Computed values

Within MACE-MPA-0 (machine-learned potential), beta-YDS (under biaxial strain of +1% in the (001) plane) is found to have an atomic volume of 13.6 Å³/atom. Measurements on unstrained Y2Si2O7 (C2/m) find a volume of 12.91 Å³/atom (100 K, diffraction).
Pb3CdSSe3 [Imm2] (+1% biaxial strain in the (001) plane, other dimensions held) was studied in HSE, where its calculated E_gap equals 1.42 eV.
ordered K0.5Li0.5O [P6_3/mmc] was studied in r²SCAN, where its direction-averaged hole mass mh (harmonic mean) equals 1.698 m_e.
La2HfZrN2O4 [C2] was studied in r²SCAN, where its mean Hf–neighbor distance (6 nearest neighbors) equals 2.123 Å and its mean Zr–neighbor distance (6 nearest neighbors) equals 2.143 Å.